Simulation summary

We ran r2SCAN+D3(BJ) on 2H-WSe2 [P63/mmc] (+4.5% shear strain between [11-20] and [0001]) and found that its energy relative to the unstrained cell is 2.107 meV/atom and its shear stress is 0.688 GPa.
We ran PBEsol on NiB [I41/amd] and found that its volume is 7.9 Å³ per atom. In experiments on NiB (Cmcm), the volume is 8.02 Å³/atom (diffraction).
When L21 TiCu2Al (-0.8% biaxial strain in the (001) plane) is calculated with EAM (force field) (remark: without LO-TO splitting), the top optical phonon is 246 cm⁻¹.
We ran LDA on P2 Rh1 Sc6 [P-62m] and found that its calculated band gap is 0.00 eV.
When I2 Rb1 Tl1 [R3m] is calculated with PET-MAD-S 1.6 (machine-learned potential), the elastic constant C44 is 9.69 GPa, the Poisson's ratio (Hill average) is 0.316, the longitudinal speed of sound in a polycrystal is 1.986 km/s, the transverse speed of sound in a polycrystal is 1.029 km/s and the elastic Debye temperature is 94.97 K.
When Ga7 Hf1 [Fm-3m] is calculated with HSE06, the lowest optical phonon at the zone centre (negative if imaginary) is -30.78 cm⁻¹.
We ran PET-OMat-S (machine-learned potential) on HgP2 [Pna21] (-1.5% uniaxial strain along [001]) and found that its energy relative to the unstrained cell is 0.946 meV/atom and its uniaxial stress, positive in tension is -0.835 GPa.
When Ca3Zn2Ga [P4/mmm] (-0.5% biaxial strain in the (100) plane) is calculated with r2SCAN, the calculated band gap is 0.00 eV.
We ran r2SCAN on Ti6Al2As [P-62m] and found that its density of states within about 0.2 eV of the Fermi level is 0.734 states/eV per atom.
When In3 Rh4 Ti1 [P4/mmm] is calculated with PET-OMAD-S (machine-learned potential), the bulk modulus is 173 GPa.
When Ag1 Fe1 O6 Sr2 [R-3] is calculated with HSE06, the volume is 12.1 Å³ per atom.
We ran PBEsol on C4 Ca3 Ni4 Sr1 [I-42m] and found that its energy of formation is 0.04 eV per atom.
We ran OFR2 on Cd1 Ir2 Si1 Sr2 [P4mm] and found that its density of states within about 0.4 eV of the Fermi level is 0.305 states/eV per atom.
We ran r2SCAN on ordered Ge0.5Si0.5O2 [Cmmm] and found that its elastic Debye temperature is 943.7 K.
We ran WC on Ga1 Mg1 [P-6m2] and found that its resistivity times mean free path, ρλ (in the basal plane) is 7.304 10⁻¹⁶ Ω m² and its resistivity times mean free path, ρλ (along c) is 8.180 10⁻¹⁶ Ω m².
When Au4 Hf1 Y1 [P4/mmm] is calculated with r2SCAN+SOC, the calculated band gap is 0.00 eV.
We ran optB88-vdW on beta-tellurium(VI) oxide (-4.5% biaxial strain in the (11-20) plane) and found that its volume is 11.5 Å³ per atom. When unstrained TeO3 (R-3c) is measured, the volume is 11.27 Å³/atom (diffraction).
We ran r2SCAN on Sc2Cu3In2 [R-3m] and found that its energy of formation is -0.21 eV per atom.
When Ge1 Si1 Sr1 Zn2 [I4mm] is calculated with HSE06, the calculated band gap is 0.00 eV.
We ran optB88-vdW on Hf1 Ru2 Sb2 Zr1 [P-4m2] (-1.2% uniaxial strain along [110]) and found that its density of states within about 0.2 eV of the Fermi level is 1.358 states/eV per atom, its energy relative to the unstrained cell is 1.328 meV/atom and its uniaxial stress, positive in tension is -1.728 GPa.
When FeRuIr6 [Cmmm] is calculated with HISS (remark: not the ground state), the density of states within about 0.4 eV of the Fermi level is 0.472 states/eV per atom, the spin polarisation near the Fermi level is 6.40 % and the largest spin moment on one atom is 3.707 μB.
We ran r2SCAN on Li2BeSiTe4 [I-4] (at 6 GPa) and found that its lowest optical phonon at the zone centre (negative if imaginary) is 49.20 cm⁻¹, its mean electronic relative permittivity is 6.747 and its long-wavelength refractive index (mean over directions) is 2.598.
We ran HSE06 on NiAs-type PtSn [P63/mmc] (-0.75% biaxial strain in the (0001) plane) and found that its calculated band gap is 0.00 eV. In the lab, unstrained PtSn (B8_1, P63/mmc) shows a band gap of 0 eV (a metal, no gap).
We ran TASK on Cl6 Cs1 Mo1 Na1 [P312] (remark: doubtful: the run may have ended in a false, metastable or unconverged electronic or spin state) and found that its density of states within about 0.2 eV of the Fermi level is 0.850 states/eV per atom, its spin polarisation near the Fermi level is 100 % and its largest spin moment on one atom is 1.918 μB.